Computed values

MACE-MPA-0 (machine-learned potential) predicts that NiAs-type TiAs has a volume per atom of 18.1 Å³ per atom.

PW91 gives α-CsSnI₃ (Pm3̄m, cubic) a volume per atom of 49.9 Å³ per atom. As measured, CsSnI3 (Pnma) has a volume of 43.59 Å³/atom (300 K, diffraction).

PBE predicts that rhombohedral CuZn₃SbO₆ (R3̄c, rhombohedral) has a volume per atom of 12.9 Å³ per atom.

PBE predicts that tetragonal CuMnO₂ (P4/mmm, tetragonal) (pressurized to 3 GPa) has a volume per atom of 10.2 Å³ per atom. Experiment gives CuMnO2 (C2/m) at ambient pressure a volume of 11.38 Å³/atom (diffraction).

MACE-MPA-0 (machine-learned potential) gives monoclinic CdSn₅O₆ (Cm, monoclinic) a volume per atom of 18.9 Å³ per atom.

MACE-MPA-0 (machine-learned potential) gives tetragonal RuAl₂ (I4/mmm, tetragonal) (ε_[100] = -0.5%, uniaxial) a volume per atom of 13.8 Å³ per atom.

PET-OMat-S (machine-learned potential) predicts that cubic TlI (Fm3̄m, cubic) (+1% biaxial strain parallel to (001)) has a volume per atom of 45.9 Å³ per atom. Experiment gives unstrained TlI (Pm-3m) a volume of 36.99 Å³/atom (diffraction).

r²SCAN predicts that monoclinic Co₄NiSi₁₀ (C2/m, monoclinic) (ε_[001] = +1.6%, uniaxial) has a volume per atom of 12.6 Å³ per atom.